monoclinic ordered Hf0.5Zr0.5NCl [No. 12]
functional: PBE+D3(BJ)
electron effective mass m*: 0.91 m₀

tetragonal ordered BaZr0.5Hf0.5O3 [No. 123]
functional: DFT-PBE
electron effective mass m*: 0.53 m₀

α-SnO
functional: rVV10
bulk elastic modulus: 39 GPa
experimental value: bulk modulus 35 GPa (powder, energy-dispersive X-ray diffraction under pressure)

Cd5ZnP2BiAs [Amm2]
functional: DFT-PBEsol
density of electronic states g(E) within roughly 0.4 eV on either side of the Fermi level: 0.128 states/eV per atom

η2-AlCu(100) slab, 4.0 Å thick film
functional: DFT-PBE
mean NN distance: 2.442 Å
extent of the slab's atomic coordinates along the surface normal: 2.648 Å
minimum atomic pair distance r_min: 2.434 Å

WTiMo2Te8 [Cm]
functional: rVV10
density of electronic states g(E) within roughly 0.4 eV on either side of the Fermi level: 0.417 states/eV per atom

ordered BiBr2.5Cl0.5, 2D slab
functional: optB88-vdW
remark: doubtful: it includes the strain energy of another functional's geometry
E_mix (reference: BiBr3 and BiCl3 sheets of the same type): 1.473 meV/atom

NbAsP, (100)-cut slab, thickness t ≈ 8 Å (ordered-cell indices), Sb substitution at the outermost As sites
functional: DFT-r2SCAN
density of electronic states g(E) within roughly 0.2 eV on either side of the Fermi level: 0.420 states/eV per atom

Si2CGe [P3m1]
functional: DFT-PBEsol
unit cell dimension a: 3.435 Å
lattice parameter c: 11.77 Å

fluorite-type Al2Cu [Fm-3m], (110) surface, 4.1 Å film
functional: DFT-PBEsol
surface energy: 1.39 J/m^2

monoclinic ordered Hf0.5Ti0.5SSe [No. 6], 2D slab, 1L nanosheet
functional: rev-vdW-DF2
cleavage energy Ecl: 0.36 J/m^2

Ga3Al2BAsSb5 [P1], neutral H interstitial, 24-atom cell, from the pure elements
functional: DFT (LDA)
formation enthalpy: 0.12 eV

orthorhombic Fe2CoNi intermetallic [No. 47], (110) slab, 4.0 Å thick film
functional: DFT-PBEsol
electron work function: 4.93 eV

monoclinic CoNiGeSi(100) slab [No. 4], 13.5 Å thick film
functional: DFT (LDA)
remark: doubtful: it includes the strain energy of another functional's geometry
surface energy: 1.58 J/m^2

orthorhombic Al3P2As(100) slab [No. 31], 5.9 Å thick film
functional: DFT-PBE
VBM depth below vacuum: 5.48 eV

orthorhombic ordered Zr0.2Ti0.8N [No. 71]
functional: optB88-vdW
density of electronic states g(E) within roughly 0.2 eV on either side of the Fermi level: 0.417 states/eV per atom

tetragonal Nb4C5 (niobium carbide) [No. 87]
functional: DFT-PBEsol
formation energy from the elements: -0.07 eV per atom

marcasite-type OsAs2, neutral V_As center, periodic cell with 24 atoms
functional: DFT-r2SCAN
average nearest-neighbor outward relaxation at the defect site: 0.168 Å
maximum change in position of a host atom: 0.277 Å

NaLiCu2O4 [P-1]
functional: DFT-PBE
mass density: 4.146 g/cm3
mean NN distance: 1.950 Å
unit cell dimension a: 3.442 Å
unit-cell parameter b: 5.184 Å
lattice parameter c: 5.301 Å
average distance between Na and its 6 nearest neighbours: 2.329 Å

orthorhombic ordered Ga0.8Al0.2As(100) slab [No. 44], 4.0 Å thick film
functional: DFT-r2SCAN
VBM depth below vacuum: 5.56 eV

Ga2S2Te [I41md], Hg substituting for Ga, 1 in 12
functional: DFT-PBEsol
net spin magnetization integrated over the cell: 0.988 Bohr magnetons
largest single-site spin moment (m_max): 0.159 Bohr magnetons

trigonal TaW3S7Se [No. 156], neutral S_W center (site 1 of 3), pure-element reservoirs, 36-atom supercell
functional: PBE+D3(BJ)
formation enthalpy: 5.37 eV

L12 LaPd3 [Pm-3m], (111) surface, 9.6 Å film
functional: DFT-r2SCAN
remark: doubtful: it includes the strain energy of another functional's geometry
surface energy: 1.20 J/m^2

trigonal ordered Ga0.5Al0.5P(11-20) slab [No. 156], 7.8 Å thick film
functional: revPBE+D3
VBM depth below vacuum: 5.65 eV